NbTi2 intermetallic (Fd-3m) / hybrid DFT (HSE06) / net magnetic moment 0.84 μB per atom
Co3CuAl2 intermetallic (P4mm) / PBEsol+SOC / net magnetic moment 0.40 μB per atom
Al3VO4Cl4 (Fmm2) / rev-vdW-DF2+U / net magnetic moment 0.17 μB per atom
LiRhF6 (lithium rhodium fluoride) (R-3) / DFT (r2SCAN) / net magnetic moment 0.25 μB per atom
MoNiAl (P-6m2) / SCAN+rVV10 (remark: doubtful) / net magnetic moment 0.22 μB per atom
Sc2Mn3Ir intermetallic (R-3m) / DFT (LDA) (remark: doubtful) / net magnetic moment 0.00 μB per atom
CrRu2Sn intermetallic (R-3m) / optB86b-vdW / net magnetic moment 0.00 μB per atom
Ti4PdAg3 intermetallic (P4/mmm), fixed Sc4PdAg3 cell / hybrid DFT (HSE06) / net magnetic moment 0.77 μB per atom
AgCr4NiSe8 (silver chromium nickel selenide) (F-43m) / DFT (r2SCAN) (remark: doubtful: the run may have ended in a false, metastable or unconverged electronic or spin state) / net magnetic moment 0.91 μB per atom
CaRhF6 (R-3) / DFT (PBEsol) / net magnetic moment 0.12 μB per atom
MgVFe4 intermetallic (F-43m), fixed MgTiFe4 cell / SCAN (remark: doubtful) / net magnetic moment 1.19 μB per atom
Ba2RuInO6 (barium ruthenium indium oxide) (Fm-3m), +1.5% biaxial strain in (111), no Poisson relaxation / DFT (r2SCAN) (remark: not the ground state) / net magnetic moment 0.30 μB per atom
Sr2CrNbO6 (strontium chromium niobium oxide) (C2/m) / r2SCAN+rVV10 (remark: not the ground state) / net magnetic moment 0.30 μB per atom
Mn3AuN (manganese gold nitride) (Pm-3m) / WC (remark: not the ground state) / net magnetic moment 2.00 μB per atom
VSi2I6 (C2/m) / LC-ωPBE / net magnetic moment 0.33 μB per atom
Ta10CoCu (C2/m) / DFT (PBEsol) / net magnetic moment 0.05 μB per atom
VMoS2Se2 (P-6m2) / hybrid DFT (HSE06) / net magnetic moment 0.17 μB per atom
D019 Fe3Sn (P63/mmc), +3.6% shear strain between [11-20] and [0001] / DFT (PBEsol) / net magnetic moment 1.64 μB per atom [lab value: Fe3Sn (P63/mmc): net moment = 1.7 μB/atom (at 2 K, by SQUID magnetometry, on a single crystal)]
GdNiO3 (R-3c) / PBEsol+U / net magnetic moment 1.60 μB per atom [lab value: GdNiO3 (Pnma): saturation moment per atom = 1.5 μB (powder, in a saturating field, 2 K, magnetization to 14 T)]
FeCoNi2 intermetallic (P4/mmm), +2% biaxial strain in (001), no Poisson relaxation / DFT (r2SCAN) / net magnetic moment 1.52 μB per atom
Heusler NbCo2Al, +0.8% (001) biaxial strain / DFT (PBEsol) / net magnetic moment 0.50 μB per atom [lab value: unstrained NbCo2Al (Fm-3m): saturation moment per atom = 0.3375 μB]
full-Heusler Co2MnGa / DFT (r2SCAN) / net magnetic moment 1.09 μB per atom [lab value: saturation moment per atom = 1.012 μB (L21 full Heusler (Cu2MnAl type), magnetometry)]
cubic perovskite calcium ferrate(IV) / DFT (r2SCAN) / net magnetic moment 0.73 μB per atom
BaCoCu2O4 (barium cobalt copper oxide) (P4/mmm) / hybrid DFT (HSE06) (remark: doubtful: the cells may be in different spin or electronic states, so their differences needn't come from the stated change) / net magnetic moment 0.38 μB per atom